Simulation summary

Compound & Space group & System & Method & Remark & Volume [Å³ per atom] & lab value \\
\hline
triclinic Sb₂S₇ & #2 & - & r2SCAN+D3(BJ) & - & 26.3 & - \\
rhombohedral Cd₂Zn₃S₂Te₃ & #160 & -1% biaxial strain in the (0001) plane & r2SCAN meta-GGA & - & 26.9 & - \\
tetragonal HfZrNi₂Si₄ & #99 & at 2 GPa & r2SCAN meta-GGA & - & 14.8 & - \\
tetragonal Hf₄NiGa & #124 & - & DFT (PBEsol) & - & 18.3 & - \\
trigonal Ga₂AlN₃ & #156 & -2% biaxial strain in the (0001) plane & DFT (PBEsol) & - & 10.8 & - \\
tetragonal B₂CSe & #122 & - & SevenNet-0 (machine-learned potential) & - & 9.9 & - \\
trigonal Nb₃ZrBi₂P₂ & #156 & - & PET-OMat-S (machine-learned potential) & - & 20.5 & - \\
triclinic C₅H₄N₂O₃S₂ & #2 & - & r2SCAN+D3(BJ) & - & 10.8 & volume 11.38 Å³/atom (293 K, diffraction) \\
hexagonal Ti₅Ta & #189 & +2.4% uniaxial strain along [0001] & HSE12s & - & 17.6 & - \\
trigonal Ba₂CaO₃ & #164 & - & SevenNet-0+D3(BJ) (machine-learned potential) & - & 18.7 & - \\
monoclinic Cu₂Pd₅ & #12 & - & r2SCAN meta-GGA & - & 14.1 & - \\
orthorhombic MoRu₃NiSi₇ & #25 & - & PET-OMat-S (machine-learned potential) & doubtful: it relaxed to a cell whose proportions differ from the given one's by over 8% & 15.1 & - \\
tetragonal V₆Zn₂N & #123 & - & r2SCAN-L & - & 12.5 & - \\
V3Zn2 & I4/mmm & +1.5% uniaxial strain along [110] & PET-MAD-S 1.6 (machine-learned potential) & - & 13.3 & - \\
triclinic Zn₃STe₂ & #1 & - & DFT (PBEsol) & - & 22.4 & - \\
orthorhombic Sn₃Mg₂Se₂Te₃ & #71 & -1.5% biaxial strain in the (001) plane & DFT (PBEsol) & - & 26.8 & - \\
rhombohedral HgMn₂GeO₆ & #146 & - & DFT (PBEsol) & - & 10.8 & - \\
Mn2Co5Pt & P4mm & +1% biaxial strain in the (110) plane & DFT (PBEsol) & - & 11.8 & - \\
tetragonal Ti₄CoCu₈Al₃ & #123 & at 4 GPa & DFT (PBEsol) & - & 12.8 & - \\
hexagonal Hf₄ScGaN₂ & #187 & - & r2SCAN meta-GGA & - & 16.4 & - \\
LaO2 & C2/m & - & r2SCAN meta-GGA & - & 15.5 & - \\
C14H10Br2 & P21/c & at 1 GPa & HSE06+D3 & - & 10.7 & C14H10Br2 (P21/c) at ambient pressure: volume 11.83 Å³/atom (293 K, diffraction) \\
tetragonal RbMg₄Sb₃ & #123 & -1% uniaxial strain along [001] & HSE06 hybrid DFT & - & 31.2 & - \\
orthorhombic InAlPAs & #31 & - & MACE-MPA-0 (machine-learned potential) & - & 24.8 & - \\